Simulation summary

Crystal & Symmetry & System & Functional & Result & lab value \\
\hline
Sn$_2$Pd$_2$Nd & P4/nmm, No. 129 & (111) surface plane & DFT-r2SCAN & E$_{vac}$ − E$_F$ 4.02 eV & - \\
Au$_2$SrO$_4$ & I4$_1$/a, No. 88 & (121) surface plane & DFT-r2SCAN & surface formation energy 1.33 J/m² & - \\
Zn4TeSe2S & I-42m & - & DFT-r2SCAN & κ$_L$ along the highest-κ direction at 300 K (r2SCAN, BTE) 12.80 W m⁻¹ K⁻¹ & - \\
Al$_4$Ba$_7$Ge$_9$ & Fmm2, No. 42 & - & DFT-r2SCAN & magnetic moment per atom 0.00 Bohr magnetons per atom & - \\
Rh$_6$PrP$_4$ & P$\bar{6}$, No. 174 & - & DFT-r2SCAN & heat of formation -0.94 eV/atom & - \\
ZnHgO$_2$ & R$\bar{3}$m, No. 166 & - & DFT-HSE06 & lattice contribution to the thermal conductivity at 300 K, maximum over all directions (Boltzmann transport, HSE06) 10.73 W m⁻¹ K⁻¹ & - \\
Al$_8$W$_3$ & C2/m, No. 12 & - & DFT-r2SCAN & heat of formation -0.20 eV/atom & - \\
HgAg$_2$SiSe$_4$ & I$\bar{4}$2m, No. 121 & - & r²SCANh & heat of formation -0.35 eV/atom & - \\
Sn$_4$Pd$_{15}$Hf & P4/mmm, No. 123 & (001) surface plane & r²SCAN+rVV10 & surface formation energy 1.80 J/m² & - \\
KAsO3 & P-1 & - & Boltzmann equation in r²SCAN & wave-like tunneling fraction of the lattice thermal conductivity at 300 K from the Boltzmann transport equation with r2SCAN 49.84 %; max-to-min anisotropy ratio of the phonon thermal conductivity at 300 K from r²SCAN BTE calculations 1.36; minimum principal component of κ$_{ph}$(300 K) from the BTE at the r²SCAN level 0.49 W m⁻¹ K⁻¹; average relative linewidth ⟨Γ/ω⟩ at 300 K from the r2SCAN phonon Boltzmann equation 7.27 %; lattice thermal conductivity (κ$_{xx}$ + κ$_{yy}$ + κ$_{zz}$)/3 at 300 K in r2SCAN 0.563 W m⁻¹ K⁻¹ & - \\
Ta2N & P-31m & - & Eliashberg theory (on r²SCAN's linear response, with PBEsol's spin-orbit correction) & λ⟨ω²⟩ (r2SCAN, with any SOC correction) 273 meV²; Allen-Dynes logarithmic average frequency ω$_{ln}$ (r2SCAN, any SOC correction included) 16.6 meV & - \\
KMgBi & P4/nmm & - & DFT-r2SCAN & aa component of the lattice thermal conductivity tensor at 300 K (BTE with r2SCAN force constants) 3.70 W m⁻¹ K⁻¹; lattice thermal conductivity along the b axis at 300 K (BTE, r2SCAN) 3.70 W m⁻¹ K⁻¹; c-axis lattice thermal conductivity at 300 K from the Boltzmann transport equation with r2SCAN 1.01 W m⁻¹ K⁻¹; thermal-conductivity-weighted median phonon mean free path at 300 K from r2SCAN BTE calculations 31.9 nm; mean κ$_{lat}$ at 300 K with no phonon–isotope scattering (r2SCAN phonon BTE) 2.84 W m⁻¹ K⁻¹; proportion of the scattering of heat-conducting phonons due to four-phonon processes at 300 K with the r²SCAN meta-GGA 9.9 % & thermal conductivity = 3.4 W/(m K) (single crystal, in the basal plane, 300 K, steady-state heater and sink), thermal conductivity = 0.929 W/(m K) (single crystal, along c, 300 K, steady-state heater and sink) \\
ZnNdSbO & P4/nmm, No. 129 & temperature: 300 & DFT-r2SCAN & c-axis lattice thermal conductivity at 300 K from the Boltzmann transport equation with r2SCAN 1.99 W m⁻¹ K⁻¹; relative increase in r²SCAN κ$_{lat}$ at T = 300 K on removing phonon-isotope scattering 0.8 % & - \\
Nb$_2$Te & P4/nmm, No. 129 & (001) surface plane & r²SCAN+D4 & E$_{vac}$ − E$_F$ 3.88 eV & - \\
SnLiP & P6$_3$mc, No. 186 & - & DFT-HSE06 & theoretical band gap E$_g$ 0.53 eV & - \\
chalcopyrite AgAlS2 & I-42d & - & r²SCAN+rVV10 & magnetic moment per atom 0.00 Bohr magnetons per atom & - \\